According to HSE06@PBE, a sheet of P has an electron affinity of 3.98 eV.
At the rev-vdW-DF2 level, WReSe4 (space group P-6m2) shows a heat of formation of -0.31 eV atom⁻¹.
According to LDA, Fe1 Li2 Te2 (space group P-4m2) (under biaxial strain of -1% in the (001) plane) (remark: not the ground state) has a density of states within about 0.2 eV of the Fermi energy of 0.957 states/eV per atom, a spin polarisation near the Fermi level of -96.17 % and a largest on-site spin moment of 3.139 Bohr magnetons.
According to r2SCAN+D4, CdI2-type MgI2 (space group P-3m1) has a calculated smallest valence-to-conduction band gap at the same k-point of 4.534 eV.
At the rev-vdW-DF2 level, Ga1 Ge2 Sb1 Te5 (space group P3m1) (biaxially strained by +1.6% in the (0001) plane, cell otherwise fixed) shows a mean nearest-neighbor separation of 2.950 Å, a minimum first-shell distance around Te of 2.804 Å and a distance from Te to its farthest first-shell neighbor of 3.206 Å.
According to LDA, ordered InTe0.5S0.5 (space group P21/m) has a volume of 26.6 Å³/atom.
At the GGA-PBEsol level, TaWPt2Te8 (space group P2/m) shows a density of 9.546 g/cc, a mean nearest-neighbor separation of 2.701 Å, a lattice parameter along the a axis of 5.794 Å, a b-axis lattice constant of 7.598 Å, a c of 7.019 Å and a β angle of the conventional unit cell of 91.66 degrees.
According to GGA-PBEsol, CdZn3 (space group Pmm2) (+1.6% uniaxial strain along [010]) (remark: doubtful: it relaxed to a cell whose proportions differ from the given one's by over 8%) has a volume of 15.3 Å³/atom.
At the r²SCAN level, a sheet of SnTe2 shows an electron affinity of 5.37 eV.
At the PET-OMat-S (machine-learned potential) level, Ag1 Cu1 S1 (space group Cmcm) (under biaxial strain of +3% in the (001) plane) shows a min. optical phonon freq. at Γ (imag. as negative) of 38.27 1/cm.
According to TPSS, Ca2 Ge1 (space group P63/mmc) (P = 8 GPa) has a calculated bandgap of 0.00 eV.
According to GGA-PBE, ordered Zr0.25Ti0.75O2 (space group C222) (+1% [001] uniaxial strain) has a calculated smallest valence-to-conduction band gap at the same k-point of 2.201 eV.
At the r²SCAN level, zinc blende AlSb shows a compression modulus of 56 GPa. In the lab, it shows a bulk modulus of 59 GPa (zincblende).
According to GGA-PBEsol, Ag1 Ga2 Li1 S4 (space group I-42m) (under biaxial strain of +1.2% in the (001) plane) has a lattice parameter along the a axis of 5.305 Å, a c of 11.57 Å, a density of 3.902 g/cc, a mean nearest-neighbor separation of 2.336 Å, a minimum first-shell distance around Ga of 2.302 Å and a distance from Ga to its farthest first-shell neighbor of 2.302 Å.
At the revPBE level, Li1 Mg2 Pt1 (space group Fm-3m) shows a heat of formation of -0.61 eV atom⁻¹.
According to GW (G₀W₀@PBE), InScN2 (space group P-4m2) has a calculated smallest valence-to-conduction band gap at the same k-point of 2.750 eV.
At the r²SCAN level, C1 Ta1 (space group P63mc) (with the lattice vectors of TaN) shows a mean nearest-neighbor separation of 2.040 Å and a mean C-site bond distance (CN = 4) of 2.058 Å.
According to PBE+U, Ba2MnAlO5 (space group Imma) has a heat of formation of -2.92 eV atom⁻¹.
According to GGA-PBE, cubic CsPbBr3 has a volume of 43.1 Å³/atom. Experiment gives CsPbBr3 (Pm-3m) a volume of 40.45 Å³/atom (diffraction).
At the PET-OMat-S (machine-learned potential) level, a free-standing 2D crystal of S1 Se1 Sn1 shows a min. optical phonon freq. at Γ (imag. as negative) of -94.06 1/cm.
At the PBE+D3(BJ) level, Al2 N1 P1 (space group P3m1) shows a volume of 14.8 Å³/atom.
At the PET-OMAD-S (machine-learned potential) level, Cu1 Ru1 (space group R-3m) shows a θ_D from elastic constants of 393.0 K.
At the rev-vdW-DF2 level, Mo3 Se4 Te4 Ti1 (space group Pm) (under biaxial strain of +2.4% in the (001) plane) shows a volume of 23.9 Å³/atom.
According to GGA-PBEsol, ordered Ge0.4Si0.6 (space group R3m) has a volume of 21.0 Å³/atom.
According to PBE+D3(BJ), Al1 As3 Ga2 (space group Imm2) (under biaxial strain of +1.6% in the (001) plane) (remark: without LO-TO splitting) has an ω_max(Γ) of 353 1/cm.
According to GGA-PBEsol, Co3 Ga2 Mn3 N2 (space group Pmmm) (under biaxial strain of -2% in the (100) plane) has a magnetic moment per atom of 0.17 μB per atom.
According to GGA-PBEsol, F4 K1 Mg1 Na1 (space group I4mm) (under biaxial strain of -3.6% in the (001) plane) has a volume of 13.1 Å³/atom.
According to SCAN, Nb1 O4 Y1 (space group P-4m2) (P = 20 GPa) has a calculated smallest valence-to-conduction band gap at the same k-point of 2.433 eV. Experiment gives Nb1 O4 Y1 (C2/c) at ambient pressure a band gap of 4.1 eV (powder, absorption edge and luminescence excitation).
According to GGA-PBEsol, purple gold (Al2Au) has a min. optical phonon freq. at Γ (imag. as negative) of 230.4 1/cm.
According to SCAN, ordered PtS0.75Se1.25 (space group P3m1) (ordered P3m1 structure with 38% unlike-atom pairs) (remark: doubtful: it includes the strain energy of another functional's geometry) has a ΔE relative to the P3m1 ordered structure (25% unlike pairs) of 2.106 meV per atom.
According to GGA-PBE, ordered PbS0.5Se0.5 (space group R-3m) (under biaxial strain of +1.5% in the (0001) plane) has a volume of 29.5 Å³/atom.
At the GGA-PBEsol level, Al1 Cu2 In1 O4 (space group P-3m1) (biaxially strained by -2.4% in the (0001) plane, cell otherwise fixed) shows a min. optical phonon freq. at Γ (imag. as negative) of 42.08 1/cm.